Computed values

We ran GGA-PBE on LaPdAuInBi (P4/nmm) and found that its volumetric mass density is 10.16 g/cc, its formation energy with respect to competing phases is 104 meV/atom, its E_coh is 3.79 eV per atom and its total density of states (TDOS) at EF is 0.39 per eV per atom.

When LiScTiO4 (I-4m2) is calculated with r²SCAN, the magnetization M is 0.0 μB/atom.

When lanthanum tantalate (LaTaO₄) (P2/c) is calculated with HSE, the average volume per atom is 14 Å3/atom. In the lab, LaTaO4 (Cmc21) shows a volume of 13.63 Å³/atom (diffraction).

We ran r²SCAN on Rb₂CaTiF₆ (Fm3̄m) and found that its magnetization M is 0.2 μB/atom.